AgMnTiS4 (space group Imma, No. 74) (+3% (001) biaxial strain, out-of-plane dimension fixed) was studied in DFT (PBEsol), where its theoretical band gap equals 0.00 eV. Within AM05, TiNb2Sn (space group P4_2/mmc, No. 131) is found to have a theoretical band gap of 0.00 eV. Within AK13, C17H22B10 (space group P-1, No. 2) is found to have a theoretical band gap of 2.18 eV. Al7As4Sb3 (space group R3) was studied in DD-RSH-CAM, where its theoretical band gap equals 1.91 eV. In the lab, Al7As4Sb3 (alloy, F-43m) shows a band gap of 1.64 eV (film, photocurrent spectrum).